Computed values

SnSi<sub>3</sub>C (Cm), neutral vacant silicon site (site 4 of 6), vs. pure elements, 30 atoms/cell by r²SCAN (remark: doubtful: the cells may differ in a second way, such as a distortion that only some of them made, so their differences needn't come from the stated change) -> formation energy E<sub>f</sub> -1.0 eV
cassiterite (stannic oxide), sodium dopant on a tin site, with 12.5% sodium by PBEsol -> calculated largest gap near E<sub>F</sub> 1.040 eV, calculated E<sub>LUMO</sub> − E<sub>HOMO</sub> 0.000 eV; vs experiment: undoped SnO2 (P42/mnm): band gap = 3.6 eV (bulk)
Al<sub>6</sub>NAsSb<sub>4</sub> (C2), neutral vacant antimony site (site 4 of 4), 36-atom supercell by r²SCAN -> average outward displacement of the defect's nearest neighbors 0.215 Å, largest displacement of a host atom 0.948 Å
Ta3V8Au (P3m1) by OFR2 -> D(E) averaged from about 0.4 eV below to about 0.4 eV above E<sub>F</sub> 1.010 states/eV per atom
ordered Hf<sub>0.5</sub>Zr<sub>0.5</sub>Zn<sub>2</sub> (F-43m), neutral zinc on the zirconium site, vs. pure elements, 24 atoms/cell by LAK (remark: doubtful: it includes the strain energy of another functional's geometry) -> formation energy E<sub>f</sub> 0.4 eV
AuSnBi (F-43m), (1 1 0) facet, film thickness 4.8 Å by PET-OMAD-S (machine-learned potential) -> E<sub>surf</sub> 0.4 J m-2
Sr<sub>2</sub>MnTe<sub>2</sub>F<sub>2</sub> (P-4m2) by PBEsol -> maximum local spin moment 3.998 μB
LiUN2 (I41/amd) by PET-OMat-S (machine-learned potential) -> volume per atom 13 Å^3/atom; vs experiment: volume = 13.31 Å³/atom (diffraction)
γ-TiAl (P4/mmm), Rh substituting for Ti, 1 in 16 by PBEsol+DMFT -> highest long-lived on-site d-electron moment in the paramagnetic (PM) phase 0.445 μB, largest instantaneous d-shell magnetic moment 1.680 μB
ZnAlAsSe (R3m), bromine dopant on a selenium site, 1/7 substitution by r²SCAN -> unit-cell edge length a 4.014 Å, unit-cell parameter c 19.77 Å, ⟨d<sub>NN</sub>⟩ (dopant site, 4-fold coordination) 2.740 Å, ΔV/V (per-atom volumes) 0.989 %
Ti<sub>3</sub>FeIr<sub>2</sub> (P4/mmm), (1 1 0) facet, film thickness 4.1 Å by r²SCAN -> calculated energy gap 0.0 eV
ordered Ba<sub>0.5</sub>Ca<sub>0.5</sub>Te<sub>2</sub> (P4/nbm), strontium dopant on a calcium site, 1/8 substitution by r²SCAN -> calculated largest gap near E<sub>F</sub> 0.557 eV, calculated E<sub>LUMO</sub> − E<sub>HOMO</sub> 0.557 eV
Cu<sub>7</sub>Al<sub>6</sub> (R-3m) by EAM (force field) -> VRH shear modulus G 26.46 GPa, polycrystalline Young's modulus (Hill) 73.09 GPa, stiffness matrix element C11 152.8 GPa, stiffness matrix element C12 84.10 GPa, stiffness matrix element C13 73.28 GPa, stiffness matrix element C33 156.4 GPa
delafossite silver indium oxide (R-3m), yttrium dopant on a silver site, 1/16 substitution by HSE06 (remark: doubtful: it includes the strain energy of another functional's geometry) -> substitution energy E<sub>sub</sub> -2.9 eV
PdAgF<sub>4</sub>, film with its surfaces parallel to the (100) planes, ~11 Å slab cut parallel to {110} of the tetragonal parent structure, with Cl occupying the outermost F sites by PBEsol+DMFT -> highest long-lived on-site d-electron moment in the paramagnetic (PM) phase 1.580 μB, largest instantaneous d-shell magnetic moment 1.716 μB
Mg<sub>4</sub>Pt<sub>2</sub>PdAu (R-3m) by r²SCAN -> unit-cell edge length a 4.489 Å, unit-cell parameter c 22.02 Å, theoretical density 10.25 g cm⁻³, avg. NN distance r<sub>NN</sub> 2.719 Å, minimum nearest-neighbour distance 2.711 Å